Simulation summary

According to DFT (LDA), rhombohedral ZnHgS2 [No. 160] has a calculated smallest direct gap of 0.328 eV.
According to hybrid DFT (HSE06), Al2NP [P3m1] (+1% biaxial strain in the (0001) plane, other dimensions held) has a calculated E_gap of 0.24 eV.
According to DFT (r2SCAN), rhombohedral MoS2 has a calculated E_gap of 0.85 eV.
According to DFT-PBEsol, trigonal InB2AlN4 [No. 156] (remark: doubtful) has a static dielectric constant ε0 of 14.3.
According to DFT-PBEsol, NbSiC2 [P3m1] has a D(E) averaged from about 0.4 eV below to about 0.4 eV above EF of 0.362 states/eV per atom.
At the DFT-PBE level, Ca2ScVO6 [I4/m] (-2% biaxial strain in the (001) plane) shows a strain energy of 8.299 meV per atom and an avg. in-plane stress (+ = tension) of -5.709 GPa.
At the r²SCAN+rVV10 level, rhombohedral GaCuF4 [No. 166] shows a largest local magnetic moment (spin contribution) of 0.100 Bohr magnetons.
At the DFT-PBEsol level, cubic MoO3 [No. 221] (with the lattice vectors of ReO3) (remark: doubtful: two programs disagree under PBEsol) shows an elastic stiffness constant C11 of 616.8 GPa, a Voigt-Reuss-Hill Poisson ratio ν_VRH of 0.289 and an isotropic aggregate VP of 9.479 km/s.
According to DFT-PBEsol, tetragonal TiHfSn2O6 [No. 107] (remark: doubtful) has an electron effective mass m* of 0.31 mₑ.
According to WC, YZn [Pm-3m] (on the lattice of YCu) has a calculated E_gap of 0.00 eV. In the lab, unstrained YZn (Pm-3m) shows a band gap of 0 eV (a metal, no gap).
At the PET-OMAD-S (machine-learned potential) level, cubic MoC (pressure: 3 GPa) shows a bulk elastic modulus of 344 GPa.
At the MACE-MPA-0 (machine-learned potential) level, cubic CdSO4 [No. 216] (pressure: 1.5 GPa) shows a volume of 24.1 Å^3/atom. Experiment gives CdSO4 (Pmn21) at ambient pressure a volume of 12.12 Å³/atom (diffraction).
According to DFT (LDA), Sn5C3Ge2 [Imm2] has a calculated E_gap of 0.00 eV.
At the PBE0@PBE level, monoclinic HfGeSi2O8 [No. 6] (-1.5% (010) biaxial strain) shows a calculated smallest direct gap of 4.733 eV.
According to DFT-PBEsol, orthorhombic SnAg3 (-2.4% (001) biaxial strain) has a volume of 17.9 Å^3/atom. As measured, unstrained SnAg3 (Pmmn) has a volume of 18.49 Å³/atom (diffraction).
At the DFT (LDA) level, cubic Ag4I3Cl [No. 221] (remark: doubtful) shows an isotropic shear modulus μ (Hill approximation) of 14.59 GPa, a Young's modulus E in the Hill approximation of 40.41 GPa, an elastic stiffness constant C11 of 88.75 GPa, an elastic stiffness constant C12 of 43.41 GPa, an elastic stiffness constant C44 of 10.78 GPa and a Voigt-Reuss-Hill Poisson ratio ν_VRH of 0.385.
According to GFN1-xTB (tight binding), orthorhombic CdAg7 [No. 65] (+1% (010) biaxial strain) has a strain energy of 0.929 meV per atom and an avg. in-plane stress (+ = tension) of 0.736 GPa.
At the DFT-PBEsol level, Ag2NiSn [F-43m] shows a D(E) averaged from about 0.2 eV below to about 0.2 eV above EF of 0.419 states/eV per atom and a Fermi-surface average of vF of 7.975 10⁵ m/s.
At the DFT (LDA) level, cubic SnCoMn2 [No. 216] shows a D(E) averaged from about 0.2 eV below to about 0.2 eV above EF of 1.526 states/eV per atom, a Fermi-surface average of vF of 1.865 10⁵ m/s, a spin polarization near the Fermi level of -52.28 % and a largest local magnetic moment (spin contribution) of 2.979 Bohr magnetons.
At the SevenNet-l3i5 (machine-learned potential) level, tetragonal Al4NbTa3 [No. 139] (remark: without LO-TO splitting) shows a highest-frequency Γ mode without LO–TO splitting of 321 cm⁻¹.
According to DFT-PBEsol, tetragonal InPdAu2 [No. 123] (remark: without LO-TO splitting) has a highest-frequency Γ mode without LO–TO splitting of 165 cm⁻¹.
At the DFT (r2SCAN) level, rhombohedral YLiS2 [No. 166] shows a calculated smallest direct gap of 3.409 eV.
At the r²SCAN+rVV10 level, 2H-TaS2 [P63/mmc] shows a ΔEf of -1.26 eV atom⁻¹. Measurements on it find a formation enthalpy of -354 kJ/mol (powder, Kubaschewski's thermochemical tables).
According to PET-OMat-S (machine-learned potential), In3GaTe2Se2 [F222] (remark: without LO-TO splitting) has a highest-frequency Γ mode without LO–TO splitting of 205 cm⁻¹.